{"compound": "Heusler VNi2Sn", "measured": "a = 6.035 Å (diffraction)", "method": "r²SCAN", "theoretical density [g/cc]": 8.748, "average nearest-neighbor distance [Å]": 2.606, "unit-cell parameter a [Å]": 6.018, "average distance from the V site to its 8 nearest neighbors [Å]": 2.606}